When AlNb2TiC2 (space group No. 194) (with the lattice vectors of TiMo2AlC2) is calculated with DFT-r2SCAN, the nearest-neighbor distance averaged over all atoms is 2.236 Å and the ⟨d_NN⟩ (Nb site, 3-fold coordination) is 2.123 Å. When NiLaO6I (space group No. 149) is calculated with BLYP, the formation energy from the elements is -1.25 eV per atom. When Ga8Pb (space group I4/mmm) is calculated with DFT-r2SCAN (remark: doubtful), the density of states within about 0.2 eV of the Fermi energy is 0.393 states/eV per atom. We ran r2SCAN+rVV10 on Si2H12B2N2 (space group No. 14) and found that its computed smallest direct gap is 4.457 eV. We ran rev-vdW-DF2 on GaTlSTe (space group No. 156) and found that its formation energy from the elements is -0.23 eV per atom. When VTa2SiC4 (space group No. 156) is calculated with TM, the formation energy from the elements is 0.04 eV per atom. When ordered Mo0.5W0.5O3 (space group No. 99) (uniaxial [110] strain of -1.6%) is calculated with DFT (LDA), the computed bandgap is 0.19 eV. We ran MACE-MPA-0 (machine-learned potential) on HfBa2O4 (space group No. 139) and found that its mean atomic volume is 17.2 Å³/atom. We ran vdW-DF-cx on MoCrP2 (space group No. 187) (ordered P-6m2 structure with 19% unlike-atom pairs) (remark: doubtful: it includes the strain energy of another functional's geometry) and found that its configurational energy relative to the ordered P-6m2 structure containing 12% unlike pairs is -0.407 meV atom⁻¹. When Hg2Cd2SSe3 (space group No. 156) is calculated with DFT-r2SCAN, the lowest zone-center optical phonon frequency (negative if imaginary) is 15.20 cm^-1. We ran PBE0 on Bi2Se2Te (space group No. 160) (biaxially strained by +3% in the (0001) plane) and found that its computed bandgap is 1.05 eV. Measurements on unstrained Bi2Se2Te (alloy, R-3m) find a band gap of 0.25 eV (ARPES at 10-80 K). When Tl2SrBaI6 (space group No. 146) (uniaxial [0001] strain of +4.5%) is calculated with SCAN, the electron effective mass is 1.00 m_0. When SnCa2Ba4GeTe8 (space group No. 12) (shear strain of +4.5% between the [001] and [010] directions) is calculated with DFT-PBEsol (remark: doubtful: the result may have an error that comes from the set-up or the analysis), the electron effective mass is 0.41 m_0. We ran PET-MAD-S 1.6 (machine-learned potential) on Ag2HgSiSTe3 (space group Cm) and found that its mean atomic volume is 29.3 Å³/atom. When OsRbF6 (space group No. 166) is calculated with AM05, the largest atomic spin magnetic moment is 1.353 Bohr magnetons. We ran SevenNet-l3i5 (machine-learned potential) on Ti3SiC (space group No. 221) (remark: without LO-TO splitting) and found that its highest Γ-point phonon frequency is 628 cm^-1. We ran DFT-r2SCAN on InGaB2P4 (space group P1) and found that its computed smallest direct gap is 0.796 eV. We ran HSE06+D3 on IrSF (space group No. 156) and found that its mean atomic volume is 15.8 Å³/atom. We ran WC on ordered Ge0.25Si0.75 (space group No. 156) and found that its computed bandgap is 0.28 eV. When Fe5Co3B8 (space group Cm) is calculated with DFT-r2SCAN (remark: doubtful: the average over energy may be far from the value at the Fermi level itself, and can even change the other way), the density of states within about 0.4 eV of the Fermi energy is 0.498 states/eV per atom. We ran DFT-HSE06 on AlCa2LiSe4 (space group No. 82) and found that its electron effective mass is 0.31 m_0. When GaNiPt2 (space group No. 123) is calculated with PET-OMat-S (machine-learned potential), the lowest zone-center optical phonon frequency (negative if imaginary) is 69.73 cm^-1. We ran PBEsol+SOC on AlCo4Mn2Ge (space group No. 123) and found that its magnetization M is 1.12 μB per atom. We ran DFT-r2SCAN on AuSr2AsO6 (space group No. 12) (biaxially strained by +1.5% in the (010) plane, cell otherwise fixed) and found that its hole eff. mass (directional harmonic avg.) is 3.128 m_0 and its mean in-plane stress (negative in compression) is 4.126 GPa.